Hf3Pt2NiAl3 in P-62m, no. 189 (+2.4% uniaxial strain along [0001]) was studied in DFT-LDA, where its theoretical band gap equals 0.00 eV.
Ti3Sn in Pm-3m, no. 221 (on the lattice of Sc3Sn) was studied in r2SCAN+SOC, where its theoretical band gap equals 0.00 eV.
Within r2SCAN+rVV10, PdHgCu3 in C2/c is found to have a theoretical band gap of 0.00 eV.
Within WC, Hf3Ta2WN6 in P3m1, no. 156 is found to have a theoretical band gap of 0.00 eV.
When BaPd2As2 (P4/mmm) at ambient pressure is measured, the band gap is 0 eV (a metal, no gap). BaPd2As2 in C2/m, no. 12 (at 3 GPa) was studied in DFT-LDA, where its theoretical band gap equals 0.00 eV.
ScTi2AlO6 in R3, no. 146 was studied in MS0, where its theoretical band gap equals 0.00 eV.
Si9C7 in P3m1, no. 156 (at 8 GPa) was studied in r2SCAN+rVV10, where its theoretical band gap equals 0.00 eV.
Within r2SCAN+rVV10, 1T-hafnium(IV) telluride in P-3m1, no. 164 (-0.8% uniaxial strain along [11-20]) is found to have a theoretical band gap of 0.00 eV.
Within AM05, TaB3 in R-3m is found to have a theoretical band gap of 0.00 eV.
Within HSEsol, ZrSnPtSe6 in R3 (at 1 GPa) is found to have a theoretical band gap of 1.03 eV.
C14H4S12 in P-1, no. 2 (at 4 GPa) was studied in DFT-LDA, where its theoretical band gap equals 0.51 eV.
FeSbTe in P21/c, no. 14 was studied in LDA (VWN), where its theoretical band gap equals 0.44 eV.
CrIr7 in Fm-3m, no. 225 (+3% biaxial strain in the (111) plane) was studied in HSE06 hybrid DFT, where its theoretical band gap equals 0.00 eV.
Within PBE0, PbZnSe2 in I-42d is found to have a theoretical band gap of 2.13 eV.
Pd2AgAuZn in Cmcm, no. 63 was studied in HSE06 hybrid DFT, where its theoretical band gap equals 0.00 eV.
Experimentally, unstrained UFe2Si2 (ThCr2Si2 type, I4/mmm) has a band gap of 0 eV (a metal, no gap). Within LDA (VWN), UFe2Si2 in I4/mmm, no. 139 (+1.5% biaxial strain in the (001) plane) is found to have a theoretical band gap of 0.00 eV.